DFT results

formula  symmetry  theory  result  measured
zinc silicate  I-42d, No. 122  r²SCAN  volume 11.3 Å³/atom  Zn2SiO4 (R-3): volume 12.46 Å³/atom (diffraction)
tetragonal copper gallium diselenide (101) covered by tetragonal lanthanum oxyfluoride (100), fit 2  -  r2SCAN+rVV10  work of separation W_sep 0.711 J m⁻²; shortest interatomic distance across the interface 1.82 angstrom; interface dipole potential -1.93 eV  -